- SiO2 (P21), (100) surface, 4.4 Å film: revTPSS electron affinity 2.6 eV [observed: SiO2 (amorphous): electron affinity = 0.9 eV (298 K)]
- YSc2N3 (Cmcm), C substituting for N (next to 4 Sc and 2 Y), 4.17% C: DFT (PBE) lattice constant a 4.664 Å, lattice constant b 13.96 Å, lattice constant c 4.684 Å, mean distance from the doped site to its 6 nearest neighbours 2.360 Å, change in volume per atom 0.435 %
- SnCSi6 (P-42m), neutral v_C, calculated in a cell of 32 atoms: hybrid DFT (HSE06) calculated gap between filled and empty levels 0.038 eV
- Li4NCl (R-3m), (11-20) face, 7.2 Å thin film: DFT (PBEsol) mean distance to the nearest neighbour 2.005 Å, distance between the film's outermost nuclei 5.707 Å, shortest distance between two atoms 1.867 Å
- TaV2W3 (Cmmm): PET-OMat-S (machine-learned potential) formation energy -0.1 eV per atom
- NiAs-type PtSb (P63/mmc), (10-10) surface, 14.6 Å film: DFT (PBE) mean distance to the nearest neighbour 2.754 Å, distance between the film's outermost nuclei 13.08 Å, shortest distance between two atoms 2.729 Å
- ScGe2SbTe5 (P3m1), neutral Te_Sb, calculated in a cell of 36 atoms: rev-vdW-DF2 mean outward shift of the defect site's first shell of neighbours 0.058 Å, largest shift of a host atom 0.106 Å
- 2H-SiC (P6_3mc), (10-10) face, H-terminated 5.3 Å slab: HSE06@PBE ionization potential 5.7 eV
- La2SiO5 (P21/c), Sb substituting for Si, 1 in 4: RPBE net spin moment of the cell 1 μB, largest spin moment on one atom 0.329 μB
- InGa2As3 (Cmc2_1), (1 1 0) face, 4.0 Å thin film: DFT (PBE) electron affinity 3.5 eV
- Li2RhPtGa4 (R-3m): DFT (LDA) density of states within about 0.4 eV of the Fermi level 0.329 states/eV per atom
- AgNO2 (Imm2): GLLB-SC calculated band gap 2.6 eV
- cubic GaP, neutral Ga_P, supercell of 32 atoms, under gallium-rich conditions: SevenNet-l3i5+D3(BJ) (machine-learned potential) formation energy 0.6 eV
- SnSi4GeC4 (Cm): revPBE (remark: doubtful: it includes the strain energy of another functional's geometry) energy of mixing from SnSi4Ge5 and SnSi4C5 in the Imm2 structure 198.2 meV/atom
- MgSiO3 (C2/m), F_O (site 3 of 3), 1/18 substitution: DFT (PBEsol) calculated widest gap near the Fermi level 3.364 eV, calculated gap between filled and empty levels 0.000 eV [observed: undoped MgSiO3 (enstatite, Pbca): band gap = 8.8 eV (300 K, normal-incidence specular reflectance)]
- HfTiO4, film, in (100) orientation,, slab thickness of about 8 Å: DFT (PBEsol) ionization potential 6.9 eV
- Cu3Sn (Pmmn), (1 0 0) face, 8.7 Å thin film: DFT (r2SCAN) density of states within about 0.2 eV of the Fermi level 0.302 states/eV per atom
- HfTaSi (Pnma), neutral v_Si, 24-atom simulation cell, with respect to the elemental phases: DFT (PBEsol) formation energy 4.3 eV
- rock-salt BaTe (Fm-3m), Bi substituting for Te, 1 in 16: DFT (PBE) calculated widest gap near the Fermi level 1.119 eV, calculated gap between filled and empty levels 0.000 eV
- ZrPtGe2 (Pmn2_1), (1 0 0) face, 8.2 Å thin film: vdW-DF-cx work function 4.2 eV
- W2TiVO8 (Cmmm): DFT (PBE) (remark: doubtful) lattice constant a 6.676 Å, lattice constant b 6.866 Å, lattice constant c 5.704 Å, density 7.551 g/cm³, mean distance to the nearest neighbour 1.967 Å, shortest distance between two atoms 1.909 Å
- Zr3GeO8 (I-42m): MACE-MPA-0+D3(BJ) (machine-learned potential) volume 11 Å³ per atom [observed: volume = 10.91 Å³/atom (diffraction)]
- KAlSiO4 (P31c), Ge substituting for Si, 1 in 6: HSE06@PBE calculated widest gap near the Fermi level 6.200 eV, calculated gap between filled and empty levels 6.200 eV
- RbNa3H4 (Pm-3m): DFT (PBE) highest zone-centre vibration of the computed cell 933.3 cm⁻¹